Calculated properties

Within r2SCAN, bcc Ag is found to have a DOS within ~0.2 eV of EF of 0.271 states/eV per atom, a mean Fermi velocity ⟨vF⟩ of 14.44 10⁵ m/s and a total energy with respect to the R3̄m structure of 28.12 meV atom⁻¹. antifluorite Mg₂Pb was studied in PBE (remark: doubtful: the k-mesh, or the interpolation on it, may be too coarse), where its DOS within ~0.2 eV of EF equals 0.112 states/eV per atom. Tl [P6₃/mmc, hexagonal] was studied in PW91, where its DOS within ~0.2 eV of EF equals 0.426 states/eV per atom and its mean Fermi velocity ⟨vF⟩ equals 11.28 10⁵ m/s. Within vdW-DF-cx, HfTa3C4 [Pm-3m] (remark: doubtful) is found to have a DOS within ~0.2 eV of EF of 0.280 states/eV per atom. Within LDA, NbRuRhCo [Pmmm, orthorhombic] ((001) biaxial strain, ε = +1.5%) is found to have a DOS within ~0.2 eV of EF of 0.929 states/eV per atom and a mean Fermi velocity ⟨vF⟩ of 3.935 10⁵ m/s. TaTiRu₂ [P4/mmm, tetragonal] was studied in PBEsol, where its DOS within ~0.2 eV of EF equals 0.784 states/eV per atom and its mean Fermi velocity ⟨vF⟩ equals 3.183 10⁵ m/s. TiAs [Fm-3m] was studied in r²SCAN+rVV10, where its DOS within ~0.2 eV of EF equals 0.754 states/eV per atom, its mean Fermi velocity ⟨vF⟩ equals 4.561 10⁵ m/s, its Voigt–Reuss–Hill shear modulus equals 73.28 GPa, its Young's modulus (Voigt–Reuss–Hill average) equals 184.5 GPa, its elastic constant C11 equals 298.9 GPa and its elastic constant C12 equals 42.01 GPa. Na2NiAs2 [Cmcm] was studied in PBE, where its DOS within ~0.2 eV of EF equals 0.221 states/eV per atom. W₃Re [Immm, orthorhombic] (ε_[010] = +0.8%, uniaxial) was studied in SCAN, where its DOS within ~0.2 eV of EF equals 0.586 states/eV per atom and its mean Fermi velocity ⟨vF⟩ equals 6.695 10⁵ m/s. Pt₂AgCu₅ [Cmmm, orthorhombic] ((010) biaxial strain, ε = +1.5%) was studied in LDA (remark: doubtful), where its DOS within ~0.2 eV of EF equals 0.373 states/eV per atom. L12 Ni₃Fe [Pm3̄m, cubic] ((001) biaxial strain, ε = +2.4%) was studied in PBE, where its DOS within ~0.2 eV of EF equals 0.759 states/eV per atom, its mean Fermi velocity ⟨vF⟩ equals 3.204 10⁵ m/s, its spin polarization around the Fermi energy equals -60.12 %, its maximum spin magnetic moment on a single atom equals 2.904 μB, its strain energy equals 8.708 meV atom⁻¹ and its average in-plane stress (tensile positive) equals 5.205 GPa. In experiments on unstrained Ni3Fe (Pm-3m), the ordered moment is 2.97 μB (for Fe, neutron diffraction). Within PBE, Pb₂AuSbS₄ [Pmmm, orthorhombic] (P = 1.5 GPa) is found to have a DOS within ~0.2 eV of EF of 0.159 states/eV per atom.